hybrid DFT (HSE06) gives Ti2Te (P63/mmc) a bulk modulus B of 108 GPa.

rMS-RPBEl gives HfAg2Rb2S4 (C222, #21) a theoretical min. direct gap of 2.713 eV.

DFT (r2SCAN) gives NaGeSb (P63mc) (remark: doubtful: the gap is so narrow that the bands may be inverted) a CBM effective mass of 0.24 m0.

BLYP gives GaIrCa2O6 (C2/m, #12) (+1.5% biaxial strain in the (010) plane) a magnetization M of 0.18 Bohr magnetons per atom.

optPBE-vdW gives MnRb2Br4 (Fmmm, #69) (+2% uniaxial strain along [001], other dimensions held) a maximum atom-resolved spin moment of 4.325 μB.

DFT (PBEsol) gives an isolated sheet of PtSn2S6 an electron affinity (EA) of 4.84 eV.

rVV10 predicts that AsSI (arsenic sulfoiodide) (P-1, #2) has a volume per atom of 29.7 Å3/atom.

BEEF-vdW gives CoNi2Pd (P4/mmm) (+2% biaxial strain in the (001) plane) a volume per atom of 12.5 Å3/atom.

AM05 gives TlCs2Cl5 (I4mm, #107) an E_f of -1.36 eV/atom.

DFT (PBEsol) gives Al3CuCo3 (R3m, #160) a volume per atom of 12.4 Å3/atom.

hybrid DFT (HSE06) gives Cd2Hg2S3Se (Pmm2, #25) an E_f of -0.49 eV/atom.

DFT (r2SCAN) predicts that Au3Cu2Ge (Cmmm, #65) (remark: without LO-TO splitting) has a top zone-centre optical mode of 159 cm-1.

vdW-DF-cx gives C2H4N2Se2 (P21/c) (remark: doubtful: it includes the strain energy of another functional's geometry) an E_f of 0.12 eV/atom.

r2SCAN+D3(BJ) predicts that AsS (arsenic monosulfide) (P-3m1, #164) has a volume per atom of 20.8 Å3/atom. When AsS (P21/c) is measured, the volume is 24.99 Å³/atom (293 K, diffraction).

rev-vdW-DF2 gives GaAuCl4 (P-1, #2) (on the lattice of HgGaCl4) (remark: doubtful) a hole conductivity effective mass (directional harmonic mean) of 2.028 m0.

rVV10 gives VSnPtSe6 (Cm) (spins ferromagnetic) a volume per atom of 23.4 Å3/atom.

HSE06+D3(BJ) gives NbOI3 (niobium oxytriiodide) (C2, #5) a theoretical energy band gap of 1.56 eV.

DFT (r2SCAN) gives Ga3In3P5As (P3m1, #156) (+2% uniaxial strain along [1-100], other dimensions held) a mean NN distance of 2.435 Å, a shortest P nearest-neighbour distance of 2.359 Å and a distance from phosphorus to the furthest atom in its first coordination sphere of 2.564 Å.

DFT (r2SCAN) gives LiCoAs2O7 (C2) a maximum atom-resolved spin moment of 3.090 μB.

DFT (PBEsol) predicts that ordered K0.2Na0.8I (Immm, #71) (remark: without LO-TO splitting) has a top zone-centre optical mode of 158 cm-1.

v2-sregTM gives CaMn2C2 (Fddd) (no spin) a theoretical energy band gap of 0.00 eV.

r2SCAN+D3(BJ) gives AsCl5 (arsenic pentachloride) (P63/mmc, #194) (on the lattice of SbCl5) a theoretical min. direct gap of 1.597 eV.

WC predicts that SnInCo2Ir2Hf2 (P-4m2, #115) has a magnetization M of 0.37 Bohr magnetons per atom.

DFT (PBEsol) gives Sr2Ca2SiGe (P-4m2, #115) (remark: doubtful) a hole conductivity effective mass (directional harmonic mean) of 0.498 m0.

DFT (r2SCAN) gives Pt5Cr (Pm, #6) a magnetization M of 0.00 Bohr magnetons per atom.

r2SCAN-L predicts that Cu3Pt (Pm-3m, #221) (+3% uniaxial strain along [110], other dimensions held) has a N(E) within ~0.2 eV of E_F of 0.410 states/eV per atom.

DFT-LDA predicts that PdAg2O2 (Immm, #71) (-2% biaxial strain in the (010) plane) has a lowest Γ-point phonon frequency excluding acoustic modes (imaginary reported as negative) of 22.80 cm-1.

PBEsol+SOC gives Ni7Nb (P-6m2, #187) a theoretical energy band gap of 0.00 eV.

PET-OMat-S (machine-learned potential) gives Ni5Zn (Cmmm, #65) (+3% uniaxial strain along [100], other dimensions held) a strain energy per atom of 7.295 meV atom⁻¹ and a longitudinal stress in uniaxial tension (+) or compression (−) of 6.831 GPa.

DFT (r2SCAN) gives Na3CrF6 (sodium hexafluorochromate(III)) (P-31c, #163) a maximum atom-resolved spin moment of 2.395 μB.

DFT-LDA predicts that NbS2 (P63/mmc) (started as P63/mmc) has a N(E) within ~0.4 eV of E_F of 0.566 states/eV per atom.

mBJ gives ordered Al0.625Ga0.375N (C222, #21) (-1.5% uniaxial strain along [100]) a theoretical min. direct gap of 3.643 eV.